First-principles data

Calculations on tetragonal HoMn2Ge2 (space group I4/mmm, No. 139) with DFT-r2SCAN yield a Wulff shape elongation of 1, a particle flatness (Wulff model) of 1.34, a mean specific surface energy of the Wulff polyhedron of 1.09 J/m2, a formation energy of a 5-nanometer particle of -0.415 eV per atom and a relative area of the {001} form in the equilibrium morphology of 0.9 %. With r2SCAN+rVV10, we obtain for tetragonal Y7Sn3C2 (space group I4/mmm, No. 139) a formation energy of -0.8 eV per atom. Calculations on monoclinic NiGa7Al24N32 (space group Cm, No. 8) with DFT-r2SCAN yield an incompressibility of 207 GPa. With the study of doping limits (r2SCAN, against HSE06's band edges), we obtain for trigonal CaAl2Ge2O8 (space group P-3, No. 147) an n-type dopability limit below the conduction-band minimum (CBM) of 1.14 eV and a p-type pinning energy relative to the VBM of 2.08 eV. With RPBE, we obtain for the (110) surface of Ta (space group Im-3m) an energy of hydrogen adsorption with the revised Perdew–Burke–Ernzerhof (RPBE) functional of -0.86 eV, an energy of nitrogen adsorption with the revised Perdew–Burke–Ernzerhof (RPBE) functional of -2.32 eV and a difference in energy of adsorption (H minus N) at the GGA-RPBE level of 1.464 eV. With r2SCAN+U, we obtain for a (211) slab of pyrochlore Y2V2O7 an energy change upon H2O adsorption on a metal or metalloid ion of -1.30 eV, an energy change upon CO adsorption on a metal or metalloid ion of -0.44 eV and a relative energy of adsorption ΔEad(CO) − ΔEad(H2O) at a surface metal or metalloid ion of 0.86 eV. Calculations on cobaltite (cobalt arsenide sulfide) with DFT-r2SCAN yield a total magnetic moment per atom of 0.0 μB per atom. Calculations on triclinic Sr32TaV7N32 (space group P1, No. 1) with DFT-r2SCAN yield a total magnetic moment per atom of 0.0 μB per atom. Calculations on a dilute Pr dopant in tetragonal Hf4ZrN5 (space group I4/m, No. 87) with DFT-r2SCAN yield a solution energy of Pr on the Zr site of -0.34 eV, a solution energy of Pr on the Zr site at saturation of 1.19 eV and a volume change per Pr atom substituting for Zr of 9.0 Å^3. With DFT-r2SCAN, we obtain for a (201) slab of tetragonal Mn2FeB2 (space group P4/mbm, No. 127) an Ead of O using r²SCAN of -1.226 eV. Calculations on Nd8Cr7RuO24 (space group P-1) with r2SCAN+U (remark: 4f moments left out) yield a total magnetic moment per atom of 0.1 μB per atom. Calculations on cubic vanadium metal (space group Im-3m, No. 229) with DFT-r2SCAN yield a D_calc of 6.38 g/cm3, a crystal binding energy relative to isolated atoms of 4.67 eV per atom and a D(EF) of 1.67 per eV per atom. Experimentally, it has a density of 6120 kg/m³ (323 K) and a cohesive energy of 5.34 eV per atom (with the zero-point energy taken out). Calculations on tetragonal SrTi2Nb2O6 (space group P4/mmm, No. 123) with r2SCANh yield a total magnetic moment per atom of 0.0 μB per atom. With r2SCAN+rVV10, we obtain for monoclinic NbTeSe (space group P21/m, No. 11) a mean specific surface energy of the Wulff polyhedron of 0.439 J/m2, a fraction of the Wulff shape covered by the predominant {hkl} family of 35 %, a particle flatness (Wulff model) of 1.99, a Wulff shape elongation of 1.1, a Wulff crystal sphericity of 0.86 and a formation energy of a 5-nanometer particle of -0.649 eV per atom. Calculations on orthorhombic FePt5 (space group Cmmm, No. 65) with DFT-r2SCAN yield a Wulff shape elongation of 1.01, a particle flatness (Wulff model) of 1.09, a mean specific surface energy of the Wulff polyhedron of 1.836 J/m2, a formation energy of a 5-nanometer particle of 0.001 eV per atom and a Wulff crystal sphericity of 0.92. With DFT-r2SCAN, we obtain for a (103) slab of tetragonal CaMgAl3 (space group I-4m2, No. 119) an E_surf of 0.9 J/m2. With the study of a defect in HSE06 (with r2SCAN's lattice and size correction), we obtain for Cr on Zn's site in ZnAl2GeN4 (space group I-42m) a donor level below the CBM (HSE06) of 1.94 eV, an EA − E_VBM of the defect (HSE06) of 3.61 eV and a HSE06 ionization energy of the deepest defect level, measured from the nearer band edge of 1.94 eV. With HSE06+D3, we obtain for kesterite-type Ag2ZnGeSe4 a total magnetic moment per atom of 0.0 μB per atom. Calculations on Zr4Cu3 (space group I4/mmm) with DFT-r2SCAN yield a Wulff shape elongation of 1, a particle flatness (Wulff model) of 1.08, a fraction of the Wulff shape covered by the predominant {hkl} family of 39.8 %, a mean specific surface energy of the Wulff polyhedron of 1.80 J/m2, a formation energy of a 5-nanometer particle of 0.137 eV per atom and a Wulff crystal sphericity of 0.96. Calculations on alpha-dibismuth tritelluride with DFT-HSE06 yield a theoretical Eg (direct) of 0.70 eV and a theoretical SOC-corrected band gap of 0.14 eV. As measured, it has a smallest direct gap of 0.18 eV and a band gap of 0.15 eV (300 K). Calculations on KAu2Sn (space group Pnma) with DFT-r2SCAN yield a total magnetic moment per atom of 0.0 μB per atom. With DFT-r2SCAN, we obtain for Cu2Al2SeS3 (space group C2) (face: (3 0 1)) a relative area of the {301} form in the equilibrium morphology of 0.0 %. With r2SCAN+rVV10, we obtain for tetragonal K2SnTe5 (space group I4/mcm, No. 140) a G of 13 GPa and a modulus of elasticity in tension of 33 GPa. Calculations on orthorhombic K2BeSe2 (space group Ibam, No. 72) with r2SCAN+rVV10 yield a volume of 26 Å^3/atom. Calculations on ternary skutterudite Rh2Ge3S3 (space group R-3) with DFT-r2SCAN yield a G of 77 GPa and a modulus of elasticity in tension of 190 GPa. Calculations on a Sn_Lu center in LSO (lutetium monosilicate) with the study of a defect in HSE06 (with r2SCAN's lattice and size correction) yield a donor level below the CBM (HSE06) of 2.66 eV, an EA − E_VBM of the defect (HSE06) of 3.57 eV and a HSE06 ionization energy of the deepest defect level, measured from the nearer band edge of 2.66 eV. Calculations on β-beryllium monoxide with DFT-HSE06 yield a theoretical energy gap of 9.1 eV. In experiments on BeO (P63mc), the band gap is 10.6 eV. With a fit to the RPA's screening (on r2SCAN's bands), we obtain for monoclinic As2Se2S (space group C2/m, No. 12) a screening parameter μ of 1.22 Å⁻¹. With DD-r2SCANH with spin-orbit coupling, we obtain for orthorhombic Cs2SbF5 (space group Cmcm, No. 63) a theoretical energy gap of 8.4 eV. With DFT-r2SCAN, we obtain for a (10-13) slab of hexagonal MnPtAl (space group P63/mmc, No. 194) a vacuum work function of 4.3 eV. Calculations on Y2Ni2In (space group P4/mbm) with DFT-r2SCAN yield an incompressibility of 87 GPa. With RPBE, we obtain for a (101) slab of orthorhombic palladium monogermanide a vacuum work function of 4.5 eV.